At the DFT-PBEsol level, cubic At4Cs3Fr [Im-3m] shows a bulk modulus B of 12 GPa.
At the DFT-PBEsol level, tetragonal Mg2SrY [P4/mmm] shows an enthalpy of formation of -0.1 eV atom⁻¹.
At the DFT-HSE06 level, tetragonal CdNa2OTe [P4/mmm] shows a calculated smallest valence-to-conduction band gap at the same k-point of 0.479 eV and a median energy of optical transitions of 4.871 eV.
According to SCAN+rVV10, tetragonal BiHgLaO [P4/nmm] has a density of states within about 0.2 eV of the Fermi energy of 0.120 states/eV per atom.
According to HSEsol, Ca2IrZnC [P4/mmm] (remark: without LO-TO splitting) has a highest Γ-point phonon frequency of 787 cm^-1.
At the HLE16 level, tetragonal CdGa2S4 [P-42m] shows a calculated electronic band gap of 2.7 eV. When CdGa2S4 (I-4) is measured, the band gap is 3.44 eV (298 K, direct; nature of gap disputed, absorption).
At the DFT (LDA) level, LiRbK2OI2 [I4mm] (remark: doubtful: it includes the strain energy of another functional's geometry) shows an enthalpy of formation of -1.6 eV atom⁻¹.
At the DFT-PBEsol level, trigonal BeSe2TeZn2 [P3m1] shows an enthalpy of formation of -0.6 eV atom⁻¹.
At the DFT-r2SCAN level, rhombohedral CoF6Ir [R-3] (at 3 GPa) shows a unit-cell parameter a of 4.849 angstrom, a lattice constant c of 13.59 angstrom, a density of 6.576 g/cm^3 and an average nearest-neighbor distance ⟨d_NN⟩ of 1.955 angstrom.
At the revPBE0 level, In2SbBi [I-42d] shows an average volume per atom of 37 Å3/atom.
At the SG4 level, beta-O2Pb [P42/mnm] ((110) in-plane biaxial strain of +1%) shows a total energy per atom referenced to zero strain of 2.755 meV atom⁻¹ and an average in-plane normal stress (+ tensile, − compressive) of 3.379 GPa.
According to GAM, monoclinic Br3Zn [C2] has a polycrystalline shear wave velocity of 1.113 km/s and a Debye temperature derived from elastic moduli of 112.2 K.
At the SevenNet-0+D3(BJ) (machine-learned potential) level, monoclinic CdLi2SSeSiTe2 [Cm] shows a bulk modulus B of 29 GPa.
At the DFT-PBEsol level, tetragonal AlNiP [P4/nmm] shows an average volume per atom of 13 Å3/atom.
At the DFT-r2SCAN level, Cs2SnS2O8 [R-3m] shows a density of 4.426 g/cm^3, an average nearest-neighbor distance ⟨d_NN⟩ of 1.785 angstrom, a unit-cell parameter a of 5.683 angstrom, a lattice constant c of 23.20 angstrom and a Sn-site bond length averaged over the 6 nearest neighbours of 2.624 angstrom.
According to DFT-HSE06, orthorhombic AsB2P [Pmc21] ((001)-plane biaxial strain: +2.4%, cell clamped out of plane) has a calculated smallest valence-to-conduction band gap at the same k-point of 1.675 eV, a total energy per atom referenced to zero strain of 19.13 meV atom⁻¹ and an average in-plane normal stress (+ tensile, − compressive) of 9.667 GPa.
At the DFT-r2SCAN level, ferroelectric LiNbO3 [R3c] shows a unit-cell parameter a of 5.137 angstrom, a lattice constant c of 13.88 angstrom, a density of 4.642 g/cm^3, an average nearest-neighbor distance ⟨d_NN⟩ of 1.913 angstrom, a d_min(O–first shell) of 1.879 angstrom and a longest O bond length in the first coordination shell of 2.239 angstrom. Experimentally, it has a = 5.148, c = 13.867 Å (stoichiometric composition) and a density of 4.7 g/cm³ (single crystal, Li-deficient).
At the DFT-r2SCAN level, columbite O2Ti shows a unit-cell parameter a of 4.546 angstrom, a cell parameter along the b axis of 5.513 angstrom, a lattice constant c of 4.894 angstrom, a density of 4.325 g/cm^3 and an average nearest-neighbor distance ⟨d_NN⟩ of 1.869 angstrom. Experiment gives it a = 4.531, b = 5.501, c = 4.906 Å (powder, on the paper's own axes) and a density of 4350 kg/m³ (α-PbO2 type, theoretical density from unit cell).
According to HSE06+D3(BJ), Zr3S3Se2Te [P3m1] has a calculated electronic band gap of 0.0 eV.
At the DFT-HSE06 level, orthorhombic AlBa2NbO6 [Pmmm] (cell parameters taken from Pb2AlNbO6) shows a calculated electronic band gap of 1.7 eV.
According to optPBE-vdW, monoclinic CGeSi6 [Pm] has an average volume per atom of 18 Å3/atom.
According to DFT-r2SCAN, ZrCr2SiC4 [P3m1] (remark: doubtful: the average over energy may be far from the value at the Fermi level itself, and can even change the other way) has a density of states within about 0.2 eV of the Fermi energy of 0.394 states/eV per atom.
According to DFT (LDA), rhombohedral Al2Br6Pb [R3] (cell parameters taken from Ga2PbBr6) (remark: without LO-TO splitting) has a highest Γ-point phonon frequency of 480 cm^-1.
At the TM level, monoclinic GaSe5SrTa [C2/c] shows an average volume per atom of 26 Å3/atom.